{"formula": "TaNb4CN4", "sg": "P3m1", "xc": "PET-OMAD-S (machine-learned potential)", "formation enthalpy [eV/atom]": -1.16}
{"formula": "YNi2B2Ge", "sg": "I4/mmm", "xc": "rSCAN", "remark": "doubtful: it includes the strain energy of another functional's geometry", "formation enthalpy [eV/atom]": -0.16}
{"formula": "TaWMoRu", "sg": "F-43m", "case": "+2% equibiaxial strain in (001)", "xc": "LAK", "density of states within about 0.2 eV of the Fermi energy [states/eV per atom]": 0.650, "mean Fermi velocity ⟨v_F⟩ [10⁵ m/s]": 4.112}
{"formula": "Mg2CdCaSe4", "sg": "Cm", "case": "+2% equibiaxial strain in (001)", "xc": "PBE+D3", "conduction-band effective mass [m0]": 0.19}
{"formula": "Pb3ZnS2Se2", "sg": "P3m1", "xc": "MACE-MPA-0 (machine-learned potential)", "remark": "without LO-TO splitting", "maximum zone-center phonon frequency (no LO-TO splitting) [1/cm]": 242}
{"formula": "Ta3VO10", "sg": "Pm", "xc": "SevenNet-l3i5 (machine-learned potential)", "cell volume per atom [Å3/atom]": 17.3}
{"formula": "In2AlN3", "sg": "P-3m1", "case": "-2.4% uniaxial strain along [11-20]", "xc": "DFT-PBEsol", "a-axis length [angstrom]": 3.152, "c lattice constant [angstrom]": 15.65, "D_calc [g/cc]": 7.495, "avg. NN distance r_NN [angstrom]": 2.189, "shortest bond length from N to its first coordination sphere [angstrom]": 2.083, "distance from N to its farthest first-shell neighbor [angstrom]": 2.328}
{"formula": "Fe2SeTe", "case": "sheet", "xc": "DFT (r2SCAN)", "max. atomic spin moment m_s [μB]": 3.140}
{"formula": "Mg2Si", "sg": "Fm-3m", "xc": "PET-MAD-S 1.6+D3(BJ) (machine-learned potential)", "v_L (polycrystal) [km/s]": 8.011, "isotropic aggregate V_S [km/s]": 5.015, "Debye temperature Θ_D from the average sound velocity [K]": 598.4, "observed": "Debye temperature 398 K"}
{"formula": "NbMoS4", "sg": "P-6m2", "case": "+3% equibiaxial strain in (0001)", "xc": "r2SCAN+SOC", "density of states within about 0.2 eV of the Fermi energy [states/eV per atom]": 0.460}
{"formula": "WSSe", "case": "sheet", "xc": "HSE06@PBE", "computed direct band gap [eV]": 2.131}
{"formula": "bcc Au", "xc": "LAK", "cell volume per atom [Å3/atom]": 19.4, "observed": "Au (Fm-3m): volume 16.96 Å³/atom (diffraction)"}
{"formula": "In4AlP5", "sg": "I-4", "xc": "DFT-PBE", "a-axis length [angstrom]": 9.264, "c lattice constant [angstrom]": 5.864, "D_calc [g/cc]": 4.231, "avg. NN distance r_NN [angstrom]": 2.480}
{"formula": "AgCuAl2", "sg": "P2/m", "case": "+1.2% equibiaxial strain in (001)", "xc": "DFT (r2SCAN)", "electronic DOS g(E_F) [states/eV per atom]": 0.278, "mean Fermi velocity ⟨v_F⟩ [10⁵ m/s]": 9.115, "strain-induced change in total energy [meV per atom]": 1.772, "avg. in-plane stress (+ = tension) [GPa]": 1.589}
{"formula": "spinel MgGa2O4", "sg": "Fd-3m", "case": "at 1.5 gigapascals", "xc": "DFT-PBEsol", "a-axis length [angstrom]": 8.342, "D_calc [g/cc]": 5.212, "avg. NN distance r_NN [angstrom]": 1.974, "observed": "MgGa2O4 (H1_1 (spinel type), Fd-3m) at ambient pressure: a = 8.3 Å (diffraction); MgGa2O4 (spinel, Fd-3m) at ambient pressure: density 5.298 g/cm³ (X-ray density)"}
{"formula": "Zr3Ag3In2", "sg": "Pmm2", "xc": "DFT-PBEsol", "D_calc [g/cc]": 8.622, "avg. NN distance r_NN [angstrom]": 2.952, "a-axis length [angstrom]": 5.012, "cell length b [angstrom]": 6.264, "c lattice constant [angstrom]": 5.073, "mean bond length between the In site and its 12 nearest neighbours [angstrom]": 3.047}
{"formula": "half-Heusler NiMnSb", "sg": "F-43m", "case": "at 20 gigapascals", "xc": "DFT-PBE", "density of states within about 0.2 eV of the Fermi energy [states/eV per atom]": 0.312, "mean Fermi velocity ⟨v_F⟩ [10⁵ m/s]": 6.904, "spin polarization around the Fermi energy [%]": 39.62, "max. atomic spin moment m_s [μB]": 3.383, "observed": "NiMnSb (half-Heusler, F-43m) at ambient pressure: ordered moment 3.85 μB (for Mn, spin moment only, XMCD sum rules)"}
{"formula": "Hf3Ti2N5", "sg": "R-3m", "case": "-2.4% biaxial strain in the (0001) plane, other dimensions held", "xc": "DFT-PBE", "avg. NN distance r_NN [angstrom]": 2.167, "shortest bond length from Ti to its first coordination sphere [angstrom]": 2.137, "distance from Ti to its farthest first-shell neighbor [angstrom]": 2.149}
{"formula": "BiPb2TaO6", "sg": "Fm-3m", "xc": "DFT (LDA)", "computed band gap [eV]": 0.67}
{"formula": "Li2PbNP", "sg": "P4/mmm", "xc": "r2SCAN+D3(BJ)", "computed band gap [eV]": 0.00}
{"formula": "Hf2Rh", "sg": "I4/mcm", "xc": "optB88-vdW", "cell volume per atom [Å3/atom]": 19.5}
{"formula": "NiAl2B6", "sg": "C2/m", "xc": "MACE-MPA-0 (machine-learned potential)", "lowest Γ-point phonon frequency excluding acoustic modes (imaginary reported as negative) [1/cm]": 68.53}
{"formula": "Ge2MoCrTe6", "case": "2D form, +0.5% in-plane uniaxial strain perpendicular to the shortest lattice vector", "xc": "rVV10", "max. atomic spin moment m_s [μB]": 3.145}
{"formula": "VTaO4", "sg": "P-4m2", "xc": "DFT-PBE", "net magnetization [μ_B/atom]": 0.33}